Computed values

[HSE06+D3(BJ)] Ga3AlSe3S (P3m1), Cl substituting for Se (site 6 of 6), 1 in 18: calculated occupied-unoccupied gap = 0.000 eV, total magnetization of the cell = 1 μ_B, largest single-site spin moment (m_max) = 0.079 μ_B
[rVV10] GeSb4Se4 (P-3m1), bismuth atom occupying a germanium lattice site (Bi(Ge)), substitution level 1/4: calculated occupied-unoccupied gap = 0.000 eV
[HSE12] Ba2LaRuO6 (R-3), Na substituting for Ba, 1 in 6 (remark: not the ground state): calculated occupied-unoccupied gap = 0.798 eV, total magnetization of the cell = 8 μ_B, largest single-site spin moment (m_max) = 1.937 μ_B
[HISS] perovskite O3VY (Pnma): calculated occupied-unoccupied gap = 3.792 eV, largest single-site spin moment (m_max) = 1.646 μ_B [observed: ordered moment = 1.72 μB (low-temperature perovskite phase (below 75 K), single crystal, for V, neutron diffraction magnetic refinement)]
[GGA-PBEsol] La5Y3S8 (R-3m), neutral Y-on-La antisite (site 1 of 3), 32-atom cell: calculated occupied-unoccupied gap = 0.000 eV
[r²SCAN] HfTi2Zn3 (P4/mmm), neutral antisite hafnium on the titanium sublattice (Hf(Ti)), 24 atoms/cell: calculated occupied-unoccupied gap = 0.000 eV
[PBEsol+D3(BJ)] Ga2AsSb (P1), neutral Sb vacancy (site 1 of 2), 32-atom cell: calculated occupied-unoccupied gap = 0.000 eV
[mBEEF] Hg5S3Se3Zn (P3m1), chlorine atom occupying a sulfur lattice site (Cl(S)) (site 3 of 3), substitution level 1/9: calculated occupied-unoccupied gap = 0.000 eV